Simulation summary

formula, symmetry, method, remark, result, experiment
cubic LiFe2Pt, F-43m, DFT (r2SCAN), -, volume 12.7 Å³ per atom, -
Zn5Co2O8, Cm, r2SCAN+U, -, largest atomic moment 3.02 μB; magnetisation 0.00 T; lead of parallel spins over the best other order -148 meV per magnetic atom, -
monoclinic Au2IrO3, Pm, DFT (r2SCAN), the magnetic order is undecided, magnetic moment 0.01 μB per atom, -
tetragonal Sr2MnCrAsO3, P4/nmm, DFT (r2SCAN), -, magnetic moment 0.00 μB per atom, -
trigonal Ti2RuO6, P-31m, DFT (r2SCAN), -, density 5.27 g/cm³; energy above competing phases 129 meV/atom; cohesive energy 6.12 eV/atom, -
rhombohedral MgHfZn2, R-3m, DFT (r2SCAN), -, density 7.74 g/cm³; energy above competing phases 25 meV/atom; cohesive energy 2.95 eV/atom; states at Fermi level 0.43 per eV per atom, -
triclinic Ag2HfTiO5, P-1, DFT (r2SCAN), -, calculated band gap 0.21 eV, -
Sc2SbS5, P-3m1, r2SCAN+rVV10, -, magnetic moment 0.00 μB per atom, -
Hf3BC2, Cmcm, DFT (r2SCAN), -, energy above competing phases 45 meV/atom; states at Fermi level 0.22 per eV per atom, -
MnTiIrO6, P42nm, r2SCAN+U, -, volume 10.2 Å³ per atom, -
orthorhombic HBO2, Pna21, r2SCAN+rVV10, -, volume 6.7 Å³ per atom, HBO2 (P21/c): volume = 8.87 Å³/atom (diffraction)
triclinic Cs9In5Si7O26, P1, r2SCANh, -, volume 17.4 Å³ per atom, -
orthorhombic RuO3, Immm, r2SCAN+rVV10, -, volume 11.8 Å³ per atom, -
tetragonal Cr4Te5, I4/m, DFT (r2SCAN), -, volume 25.1 Å³ per atom, -
In2SiF6, Fm-3m, hybrid DFT (HSE06), -, calculated least direct gap 4.58 eV, -
orthorhombic Sr2YMnO5, Pmma, r2SCAN+U, -, volume 13.9 Å³ per atom, -
Th3Ir2Ga2, Immm, r2SCANh, -, magnetic moment 0.00 μB per atom, -
rhombohedral SrSc2IrO6, R3, DFT (r2SCAN), the magnetic order is undecided, largest atomic moment 0.61 μB; magnetisation 0.10 T; size of the spin polarisation at Fermi level 89 %; lead of parallel spins over the best other order 0.0 meV per magnetic atom, -
Rb2RuO4, Pnma, DFT (r2SCAN), -, formation energy -1.48 eV per atom, -
trigonal NaSrNb3Te3O18, P-3m1, DFT (r2SCAN), -, formation energy -2.00 eV per atom, -
orthorhombic Rb2LiNbO4, Cmc21, DFT (r2SCAN), -, volume 18.5 Å³ per atom, -
cubic TbH3, Pm-3n, hybrid DFT (HSE06), 4f levels left out, calculated band gap 1.05 eV, -
monoclinic NbO(PO4), C2/m, hybrid DFT (HSE06), -, calculated band gap 4.52 eV, -
monoclinic GeTcO4, P21/c, hybrid DFT (HSE06), -, volume 10.1 Å³ per atom, -